DFT results

| Crystal | Symmetry | Case | Method | Remark | Result | experiment |
|---|---|---|---|---|---|---|
| Li₃LaBi₂ | - | (101̄0) surface slab, approx. thickness 12 Å, Cu instead of the outermost Li | GGA-PBEsol | - | mean distance to the nearest neighbour 2.748 Å; height between the outermost atoms 10.96 Å; distance from a replaced site to the nearest atom of the rest of the film 2.501 Å | - |
| Rb3AuGe4 | Pmmn | - | LDA | - | volume 30.6 Å³/atom | volume = 32.68 Å³/atom (diffraction) |
| monoclinic GaAlO₃ | - | - | GGA-PBEsol | - | shortest distance between two atoms 1.766 Å | - |
| beta-GaSe | P63/mmc | - | PBE+D3(BJ) | - | energy of formation -0.56 eV/atom | GaSe (phase not stated): formation enthalpy = -38.5 kcal/mol (298 K) |
| tetragonal barium stannate | #140 | - | GGA-PBEsol | - | calculated band gap 0.35 eV | BaSnO3 (perovskite, Pm-3m): band gap = 3.1 eV |
| BPC2 | - | (110) film, about 11 Å thick ({112} on the underlying tetragonal axes), with Al for the outermost B | GGA-PBEsol | - | mean distance to the nearest neighbour 1.672 Å; height between the outermost atoms 11.97 Å; distance from a replaced site to the nearest atom of the rest of the film 2.055 Å | - |
| orthorhombic PtNiGe₂(010) | #26 | 17.9 Å slab | GGA-PBEsol | - | work function 4.80 eV | - |
| B1 sodium fluoride(001) | - | 11.3 Å slab | HSE06@PBE | - | calculated band gap 7.85 eV | bulk NaF (Fm-3m): band gap = 11.5 eV (approximate) |
| hexagonal diamond silicon(101̄0) | - | hydrogen-terminated film, 16.7 Å thick | GGA-PBE | - | surface energy relative to the bulk and H2 molecules 0.146 J/m² | - |
| cubic boron nitride(110) | - | 9.0 Å slab | PBE0@PBE | - | electron affinity 3.49 eV | BN (cubic, F-43m): electron affinity = -0.3 eV |
| AgAuCu2In8 | P422 | - | r²SCAN | - | density of states within about 0.4 eV of the Fermi level 0.334 states/eV per atom; energy of mixing from AgCuIn4 and AuCuIn4 in the I422 structure -1.325 meV/atom | - |
| monoclinic NbMoReS₆ | #8 | atomically thin sheet, layer count 1 | GGA-PBE | doubtful | mean electron mass 0.77 m_e | - |